Task: estimate the r²SCAN result for diiron carbide (Fe₂C) (Pnnm, orthorhombic).
Answer: volume per atom 9.5 A^3/atom

Q: What does r²SCAN+U give for CsFe(SO4)2 (P-3)?
A: The volume per atom is 15.4 A^3/atom.

Q: What does r²SCAN+U give for O3-type potassium chromite?
A: The volume per atom is 12.0 A^3/atom.
As measured, it has a volume of 11.97 Å³/atom (diffraction).

Q: What does r²SCAN give for Ca₃SnSi₂O₉ (P2₁/c, monoclinic)?
A: The volume per atom is 12.8 A^3/atom.

Q: What does r²SCAN give for Ag₂InBS₄ (I4̄, tetragonal)?
A: The volume per atom is 20.2 A^3/atom.

Task: estimate the r²SCAN result for SrCa₂WN₄ (Pbca, orthorhombic).
Answer: volume per atom 16.7 A^3/atom
In experiments on it, the volume is 16.82 Å³/atom (diffraction).

Q: What does r²SCAN give for ordered Sr₃.₅Ca₀.₅IrO₆ (R32, rhombohedral)?
A: The volume per atom is 14.6 A^3/atom.

Task: estimate the r²SCAN+U result for ZnCrP2O7 (P-1).
Answer: volume per atom 11.1 A^3/atom

Task: estimate the r²SCAN result for TiSnO₄ (I4₁md, tetragonal).
Answer: volume per atom 11.3 A^3/atom

Q: What does r²SCAN+rVV10 give for Tl₃ThBr₇ (Cm, monoclinic)?
A: The volume per atom is 35.7 A^3/atom.

Task: estimate the r²SCAN+U result for CaCo₃V₄O₁₂ (P1, triclinic).
Answer: volume per atom 9.9 A^3/atom

Q: What does r²SCAN+U give for Co₄Nb₂O₉ (P3̄c1, trigonal)?
A: The volume per atom is 10.9 A^3/atom.
In experiments on it, the volume is 10.93 Å³/atom (297 K, diffraction).

Task: estimate the r²SCAN+U result for MgV3O8 (Cm).
Answer: volume per atom 11.4 A^3/atom

Q: What does r²SCAN give for silver arsenate (Ag₃AsO₄) (R3c, rhombohedral)?
A: The volume per atom is 14.5 A^3/atom.
When Ag3AsO4 (P-43n) is measured, the volume is 14.31 Å³/atom (diffraction).

Q: What does r²SCAN give for Sr2GaNbO6 (I4/m)?
A: The volume per atom is 12.3 A^3/atom.

Q: What does r²SCAN give for Ce₃MgAlS₇ (P6₃, hexagonal)?
A: The volume per atom is 22.7 A^3/atom.